Calculated properties

Within r²SCAN+D3(BJ), monoclinic Pt2S3Se (P2/m, No. 10) is found to have a V/N of 19.4 Å^3/atom. triclinic Ru5PtAg4Cu4 (P-1, No. 2) was studied in HSEsol, where its electronic DOS in a window of about ±0.4 eV centered on the Fermi energy equals 0.617 states/eV per atom. Within AM05, a neutral barium vacancy (V_{Ba}) (site 2 of 2) in trigonal Ba3CaSn2O9 (P-3m1, No. 164) (vs. pure elements, 30 atoms/cell) (remark: doubtful: it includes the strain energy of another functional's geometry) is found to have a formation energy of 9.20 eV. The (11-20) surface of RbGeO6I (P312) (5.1 Å film) was studied in HSE06, where its calculated energy gap equals 3.18 eV. A zinc-on-iron substitution (Zn_{Fe}) (site 3 of 4) in tetragonal Fe7Co5Pd2 (P4/mmm, No. 123) (14.3% Zn substitution) was studied in PBEsol, where its a-axis length equals 2.762 Å, its c lattice constant equals 21.48 Å, its mean distance between the dopant and its 13 nearest neighbours equals 2.653 Å and its relative variation of the volume per atom equals 0.536 %. Within PBEsol, tetragonal ErMn2Si2 (I4/mmm, No. 139) is found to have an a-axis length of 3.833 Å and a c lattice constant of 10.20 Å. Experiment gives it a = 3.896, c = 10.415 Å. Within PBEsol, a tungsten-on-vanadium substitution (W_{V}) in orthorhombic VAu3 (Pmmn, No. 59) (1 out of 8) is found to have an electronic DOS in a window of about ±0.4 eV centered on the Fermi energy of 0.857 states/eV per atom, a spin polarisation near the Fermi level of 11.12 %, a M_tot per cell of 2.224 μ_B and a max. atomic spin moment m_s of 2.072 μ_B. Within PBEsol, a neutral Ag-on-Sc antisite in La2ScAg (P4mm) (32-atom cell) is found to have an electronic DOS in a window of about ±0.4 eV centered on the Fermi energy of 1.264 states/eV per atom. Within r²SCAN+rVV10, a hafnium-on-niobium substitution (Hf_{Nb}) in orthorhombic ScNbO4 (Pnc2, No. 30) (1 out of 4) is found to have a M_tot per cell of 1 μ_B and a max. atomic spin moment m_s of 0.249 μ_B. Within r²SCAN+D3(BJ), a sheet of monoclinic In2Ga4Te3S3 (Cm, No. 8) (1L nanosheet) is found to have a nearest-neighbor distance averaged over all atoms of 2.483 Å, a thickness excluding van der Waals radii of 5.578 Å, an a-axis length of 3.931 Å and a unit cell dimension b of 22.61 Å. tetragonal MnFe5Ni6 (P4/mmm, No. 123) was studied in PET-OMat-S (machine-learned potential), where its formation enthalpy equals -0.05 eV atom⁻¹. A neutral Al-on-Mo antisite in Ti3Mo2Al (P4/mmm) (24-atom cell, from the pure elements) was studied in HSE06 (remark: doubtful: it includes the strain energy of another functional's geometry), where its formation energy equals -1.37 eV. A (101) film of VPd3Cu2 (about 13 Å thick ({301} on the underlying tetragonal axes), with Zn for the outermost Cu) was studied in r2SCAN, where its E_vac − E_F equals 4.31 eV. Within HSE06, tetragonal Ta8Sn (I4/mmm, No. 139) is found to have an electronic DOS in a window of about ±0.2 eV centered on the Fermi energy of 0.768 states/eV per atom. Within PBEsol, a neutral aluminum-on-platinum antisite (Al_{Pt}) (next to 8 Pt and 4 Ta) in tetragonal TaPt6Al (P4/mmm, No. 123) (cell size N_atoms = 32) is found to have an electronic DOS in a window of about ±0.4 eV centered on the Fermi energy of 0.463 states/eV per atom. Within PBEsol, an antimony-on-sulfur substitution (Sb_{S}) (next to 1 Cu and 1 S) in orthorhombic CsCuS4 (P212121, No. 19) (1 out of 32) is found to have a M_tot per cell of 1 μ_B and a max. atomic spin moment m_s of 0.199 μ_B.